Computed values

PBE predicts that Ir4YB4 (P42/n) has a density of 12.90 g cm⁻³, a signed distance to the hull of all other phases (positive above) of -45 meV/atom, a cohesive energy per atom of 7.06 eV atom⁻¹ and a density of states at the Fermi level of 0.27 per eV per atom. PBE gives Sn2O3 (C2/m) a ΔHf of -1.46 eV atom⁻¹. PBE predicts that GdAsTe (P-62m) has a V/N of 26.1 A^3/atom. Experiment gives GdAsTe (Pnma) a volume of 25.32 Å³/atom (153 K, diffraction). r²SCAN predicts that Cu2CsI3 (Cmcm) has a ΔHf of -0.74 eV atom⁻¹.